* AcH<sub>5</sub>Os (Cmcm, no. 63): HSE theoretical minimum direct energy gap 2.64 eV, theoretical band gap including spin-orbit coupling 2.43 eV, theoretical lowest direct bandgap including spin-orbit interaction 2.53 eV
* Ca<sub>2</sub>O<sub>6</sub>RhV (P2<sub>1</sub>/c, no. 14): HSE theoretical minimum direct energy gap 1.72 eV, theoretical band gap including spin-orbit coupling 1.68 eV
* C<sub>10</sub>H<sub>10</sub>Cl<sub>6</sub>OZr (P-1, no. 2): HSE theoretical minimum direct energy gap 3.71 eV, theoretical band gap including spin-orbit coupling 3.68 eV
* AcKO<sub>8</sub>W<sub>2</sub> (C2/m, no. 12): r²SCAN theoretical minimum direct energy gap 4.23 eV, theoretical band gap including spin-orbit coupling 4.13 eV
* CdNa<sub>2</sub>O<sub>4</sub>Ti (I-4, no. 82): HSE theoretical minimum direct energy gap 4.89 eV, theoretical band gap including spin-orbit coupling 4.35 eV
* As<sub>2</sub>BaZn<sub>2</sub> (P-3m1, no. 164): HSE theoretical minimum direct energy gap 1.04 eV, theoretical band gap including spin-orbit coupling 0.86 eV [experiment: As2BaZn2 (tetragonal ThCr2Si2-type (beta), I4/mmm): band gap 0.23 eV (ceramic, four-probe dc conductivity)]
* Er<sub>6</sub>I<sub>10</sub>Ni (P-1, no. 2): HSE (remark: 4f levels left out) theoretical minimum direct energy gap 1.13 eV, theoretical band gap including spin-orbit coupling 0.98 eV, theoretical lowest direct bandgap including spin-orbit interaction 1.10 eV
* Rb2NbCl5F (I4mm): HSE theoretical minimum direct energy gap 2.08 eV